With DFT (PBEsol), we obtain for TiNiSi2 (Pmn21) a DOS near E_F (about ±0.2 eV) of 0.372 states/eV per atom. With DFT (PBE), we obtain for a TiCo2Al(110) slab (P4/mmm) (slab thickness = 4.2 Å) a vacuum work function of 4.46 eV. Calculations on an ordered GaP0.25As0.5Sb0.25(010) slab (Cm) (slab thickness = 4.1 Å) with DFT (PBE) yield a valence band maximum below the vacuum level of 5.19 eV. With revPBE, we obtain for titanium(IV) oxide-II (remark: doubtful: it includes the strain energy of another functional's geometry) a formation energy from the elements of -2.85 eV atom⁻¹. Measurements on TiO2 (P42/mnm) find a formation enthalpy of -943.9 kJ/mol (298 K, CODATA review of thermochemical data). Calculations on a Sc5AlN6(100) slab (C2/m) (slab thickness = 13.2 Å) with HSE06+D3(BJ) yield a CBM depth below vacuum of 2.70 eV. With rev-vdW-DF2, we obtain for aluminum incorporated on the germanium sublattice (Al_Ge) (site 1 of 4) in Sn3Ge4SeTe6 (Cm) (1/12 substitution) (remark: doubtful: it includes the strain energy of another functional's geometry) a substitutional energy of 0.06 eV. Calculations on a (100) film of KAlF4 (about 7 Å thick (on the ordered crystal's own axes), with Br for the outermost F) with HSEsol yield a valence band maximum below the vacuum level of 7.88 eV. Calculations on a neutral Al-on-Zn antisite (site 1 of 2) in Zn2GaAl3O8 (P1) (28-atom cell) with DFT (PBEsol) yield a mean outward NN displacement Δr around the defect of -0.151 Å and a max. displacement of host atoms of 0.177 Å. With DFT (PBE), we obtain for an ordered Zr0.25Hf0.75O2(010) slab (Cmmm) (slab thickness = 10.4 Å) a surface energy of 1.11 J m⁻². With DFT (PBEsol), we obtain for the (11-20) surface plane of WP (tungsten monophosphide) (P-6m2) (slab thickness = 6.4 Å) an average distance from each atom to its closest neighbor of 2.404 Å, a height difference between the highest and lowest nuclei in the film of 5.174 Å and a closest atom–atom distance of 2.362 Å. With rev-vdW-DF2, we obtain for Mo3Al8 (C2/m) a DOS near E_F (about ±0.4 eV) of 0.190 states/eV per atom. Calculations on a sheet of CdCl2 (under +0.8% of biaxial strain in its plane) with DFT (PBEsol) yield a CBM depth below vacuum of 3.99 eV. With DFT (PBEsol), we obtain for gold incorporated on the cadmium sublattice (Au_Cd) (site 5 of 8) in Cd8Zn4Se5S3Te4 (P1) (with 12.5% gold) a calculated widest DOS gap near the Fermi level E_F of 0.259 eV and a calculated highest occupied to lowest unoccupied eigenvalue gap of 0.000 eV. With HSEsol, we obtain for the (100) surface plane of TiSiO4 (titanium orthosilicate) (Cmmm) (slab thickness = 12.6 Å) a calculated band gap of 2.86 eV. Calculations on an In2CS(11-20) slab (R3m) (slab thickness = 7.7 Å) with MACE-MPA-0 (machine-learned potential) yield a surface energy of 0.57 J m⁻². With DFT (PBEsol), we obtain for ZrN (zirconium(III) nitride) (P63/mmc) a DOS near E_F (about ±0.2 eV) of 0.273 states/eV per atom. With PBE+D3, we obtain for a face-centered cubic copper(111) slab (slab thickness = 4.2 Å) a surface energy of 2.08 J m⁻². Experimentally, Cu (Fm-3m) has a mean surface energy of 1.65 J/m². Calculations on As substituting for Ge in Sn5Ge3 (P-43m) (1 in 12) with r2SCAN meta-GGA yield a DOS near E_F (about ±0.4 eV) of 0.117 states/eV per atom. Calculations on TaNbN2 (P-6) with r2SCAN meta-GGA yield a formation energy from the elements of -1.38 eV atom⁻¹. With DFT-LDA, we obtain for ordered Cs2Sb1.5AsP0.5 (Cm) (remark: doubtful: it includes the strain energy of another functional's geometry) a formation energy from the elements of -0.36 eV atom⁻¹. With DFT (PBE), we obtain for lead incorporated on the aluminum sublattice (Pb_Al) in wurtzite aluminium nitride (P63mc) (1-in-18 doping, with -1.5% equibiaxial strain parallel to (0001)) a substitutional energy of 7.11 eV. Calculations on ordered Zn0.75Cd0.25S0.5Se0.25Te0.25 (Cm) with PET-MAD-S 1.6 (machine-learned potential) yield a bulk modulus B_0 of 58 GPa. Calculations on the (10-10) surface of MgNiO2 (R-3m) (3.5 Å film) with rigid-ion Morse (force field) yield a surface energy of 1.90 J m⁻². Calculations on a zinc-blende gallium monophosphide(110) slab (F-43m) (slab thickness = 11.5 Å) with r2SCAN meta-GGA yield a valence band maximum below the vacuum level of 5.59 eV. In the lab, it shows an ionisation energy of 6.01 eV ((110) face).